{"compound": "tetragonal As2Th", "experimental value": "volume = 23.86 Å³/atom (diffraction)", "method": "PET-OMat-S (machine-learned potential)", "volume [Å³/atom]": 24.3}